Calculated properties

At the PET-OMat-S (machine-learned potential) level, AlZr5HfAs2 (space group Amm2) shows a Hill-averaged shear modulus GH of 51.34 GPa, a Hill-averaged Young's modulus of 134.1 GPa, a maximum phonon frequency at Γ (simulation cell) of 416.4 cm^-1, a ΔE_mix vs. P-62m Zr6AlAs2 and P-62m Hf6AlAs2 of 15.31 meV per atom, a Poisson's ratio (Voigt–Reuss–Hill average) of 0.306 and a polycrystalline longitudinal sound velocity of 4.995 km s⁻¹.

According to r²SCAN+rVV10, the (110) CrNb surface (space group Pm-3m) (6.5 Å film) has a magnetic moment of 0.85 μ_B/atom.

According to HSE12s, FeTl3Cl5 (space group Fmmm) has a calculated energy gap between occupied and unoccupied states of 3.871 eV and a largest single-site spin moment (m_max) of 3.598 Bohr magnetons.

At the HISS+SOC level, Cl substituting for Se (site 1 of 3) in Nb2W2S5Se3 (space group P1) (1 in 6) shows a DOS near EF (about ±0.4 eV) of 0.254 states/eV per atom.

At the MS-PBEl level, a neutral niobium-on-hafnium antisite (NbHf) (site 2 of 2) in Nb2ZrHf3N6 (space group P-6m2) (48-atom cell, from the pure elements) (remark: doubtful: it includes the strain energy of another functional's geometry) shows a defect formation enthalpy ΔHf of 1.35 eV.

According to HISS, the (010) WCs2O2F4 surface (space group C2/m) (12.3 Å film) has a calculated smallest direct gap of 5.025 eV.

At the DFT (PBEsol) level, a thin film exposing the (0001) face of Sn2Sc6O (about 10 Å thick (on the ordered crystal's own axes), with Y for the outermost Sc) shows a mean nearest-neighbor separation of 2.440 Å, a separation of the outermost nuclei along the surface normal of 8.142 Å and a shortest interatomic distance between a substituted site and the remainder of the film of 2.370 Å.

According to BEEF-vdW, a bromine substitutional on selenium (BrSe) (site 1 of 4) in HfSeTe (space group P3m1) (1 in 16) has a DOS near EF (about ±0.4 eV) of 0.286 states/eV per atom.

At the r²SCAN+D3(BJ) level, In4Se3S (space group Pm) shows an enthalpy of formation of -0.69 eV atom⁻¹.

At the DFT (PBEsol) level, the (11-20) surface of TiGe2 (space group P6222) (10.6 Å film) shows a calculated energy gap of 0.00 eV. In the lab, bulk TiGe2 (Fddd) shows a band gap of 0 eV (metallic, no gap).

At the MS1 level, a neutral yttrium monovacancy (VY) in Zn3PtRhIrY3 (space group P3) (27-atom cell) shows a DOS near EF (about ±0.4 eV) of 0.455 states/eV per atom.

At the DFT (r2SCAN) level, a cobalt substitutional on chromium (CoCr) (next to 1 Cr, 1 Se and 5 Te) in Cr5Te6Se2 (space group C2/m) (1 in 10) shows a DOS near EF (about ±0.4 eV) of 0.344 states/eV per atom, a spin polarisation near the Fermi level of 42.18 %, a total spin magnetic moment of the cell of 25.81 Bohr magnetons and a largest single-site spin moment (m_max) of 3.310 Bohr magnetons.

According to PBEsol+DMFT, L10 NiCo has a largest long-lived d-shell local moment in the paramagnetic state of 1.018 Bohr magnetons, a largest instantaneous d-electron local moment of 1.668 Bohr magnetons and an effective mass enhancement of 2.428.

At the DFT (r2SCAN) level, a scandium substitutional on hafnium (ScHf) in HfCrAs2 (space group P-3m1) (1 in 8) shows a DOS near EF (about ±0.4 eV) of 0.430 states/eV per atom, a total spin magnetic moment of the cell of 0.000 Bohr magnetons and a largest single-site spin moment (m_max) of 3.152 Bohr magnetons.

According to MACE-MPA-0 (machine-learned potential), the (010) InCdLiSe3 surface (space group Cm) (10.5 Å film) has an E_surf of 0.33 J m⁻².

According to DFT-LDA, the (110) AlPt5 surface (space group P4/mmm) (7.9 Å film) has a work function of 5.64 eV.

According to optPBE-vdW, neutral xenon in an interstitial position (Xe_{i}) in Cu2Li2TeO6 (space group C2/m) (33-atom cell, from the pure elements) (remark: doubtful: it includes the strain energy of another functional's geometry) has a defect formation enthalpy ΔHf of 6.83 eV.

At the DFT (r2SCAN) level, AgSbS2 (silver antimony disulfide) (space group Pnma) shows an atomic volume of 23.9 A^3/atom. As measured, AgSbS2 (C2/c) has a volume of 23.17 Å³/atom (diffraction).

At the DFT (r2SCAN) level, a lanthanum substitutional on scandium (LaSc) (8-fold site) in ZnPt2IrSc4 (space group R-3m) (1 in 16) shows a cell length a of 4.665 Å, a unit cell dimension c of 22.95 Å, an average of the 8 shortest interatomic distances from the doping site of 3.013 Å and a change in cell volume per atom of 2.654 %.

At the DFT (r2SCAN) level, the (100) TaYGe surface (space group P4/nmm) (8.0 Å film) shows a DOS near EF (about ±0.2 eV) of 0.702 states/eV per atom.

According to DFT-LDA, In substituting for Cu in Pt7Cu (space group Fm-3m) (1 in 4) has a DOS near EF (about ±0.4 eV) of 1.100 states/eV per atom.

At the PET-OMat-S (machine-learned potential) level, a neutral sulfur-on-phosphorus antisite (S_{P}) in VCsP2S7 (space group C2) (33-atom cell, from the pure elements) shows a defect formation enthalpy ΔHf of 2.21 eV.

At the OFR2 level, a thin film exposing the (001) face of Sn7Au2Ni4 (about 8 Å thick (on the ordered crystal's own axes), with Si for the outermost Sn) shows a DOS near EF (about ±0.2 eV) of 0.573 states/eV per atom.

According to DFT (r2SCAN), a bismuth substitutional on palladium (BiPd) in Pd2B (space group Pnnm) (1 in 16) has a cell length a of 4.678 Å, a b-axis lattice constant of 5.352 Å, a unit cell dimension c of 3.195 Å, an average of the 3 shortest interatomic distances from the doping site of 2.593 Å and a change in cell volume per atom of 4.950 %.

At the rev-vdW-DF2+U level, Zn2AuEuGe (space group Fmm2) shows a magnetic moment of 1.41 μ_B/atom.

At the HISS level, a thin film exposing the (001) face of BiNiSe (about 9 Å thick, with In for the outermost Bi) (remark: doubtful: this k-mesh is coarse for a metal) shows a work function of 4.39 eV.

At the PET-OMat-S (machine-learned potential) level, a neutral potassium monovacancy (VK) in CuKS (space group P6_3/mmc) (24-atom cell, from the pure elements) shows a defect formation enthalpy ΔHf of 1.43 eV.

According to OFR2, a vanadium substitutional on tungsten (site 3 of 4) in W3Ta2 (space group P4/mmm) (1 in 24) has a DOS near EF (about ±0.4 eV) of 0.650 states/eV per atom.

At the hybrid DFT (HSE06) level, a neutral strontium-on-lanthanum antisite (SrLa) (site 2 of 4) in La4Sr3O9 (space group R3) (32-atom cell, from the pure elements) (remark: doubtful: it includes the strain energy of another functional's geometry) shows a defect formation enthalpy ΔHf of 4.62 eV.

At the DFT-LDA level, the (110) fluorite-type Sn2Pt surface (space group Fm-3m) (11.4 Å film) (remark: doubtful: it includes the strain energy of another functional's geometry) shows an E_surf of 0.85 J m⁻².

According to DFT (r2SCAN), the (110) CoFe7 surface (space group Fmmm) (9.9 Å film) (remark: doubtful) has an E_surf of 2.48 J m⁻².

At the DFT (r2SCAN) level, the (11-20) BiCdCsBr6 surface (space group P312) (3.6 Å film) shows an E_surf of 0.15 J m⁻².